First-principles data

With r2SCAN, we obtain for MnCrIr6 (space group #187) a volume of 13.8 Å³ per atom. With HSEsol, we obtain for BaSr2Ag3O6 (space group #12) a volume of 14.9 Å³ per atom. With PET-OMAD-S (machine-learned potential), we obtain for NbPd8 (space group #139) a volume of 14.7 Å³ per atom. Calculations on Sr3In4Ge2 (space group #12) with r2SCAN yield a volume of 28.5 Å³ per atom. Calculations on YPb3 (space group Pm-3m) with PBEsol yield a volume of 27.7 Å³ per atom. Measurements on it find a volume of 28.05 Å³/atom (diffraction). Calculations on V2WPd12 (space group I4/m) with PBEsol yield a volume of 14.3 Å³ per atom. With vdW-DF3-opt2, we obtain for Pd2Te (space group #139) a volume of 17.9 Å³ per atom. With PET-OMAD-S (machine-learned potential), we obtain for Tl2WBr6 (space group #87) a volume of 29.1 Å³ per atom. Calculations on wurtzite-stannite Ag2HgSnSe4 with r2SCAN yield a volume of 28.2 Å³ per atom. When Ag2HgSnSe4 (Pmn21) is measured, the volume is 27.13 Å³/atom (diffraction). With PBEsol, we obtain for ordered GeTe1.5S0.5 (space group #5) a volume of 29.6 Å³ per atom. With MACE-MPA-0 (machine-learned potential), we obtain for Sc3CuAg2Se6 (space group P-31m) a volume of 21.3 Å³ per atom. With MACE-MPA-0 (machine-learned potential), we obtain for ZrCuSn (space group #186) a volume of 19.0 Å³ per atom.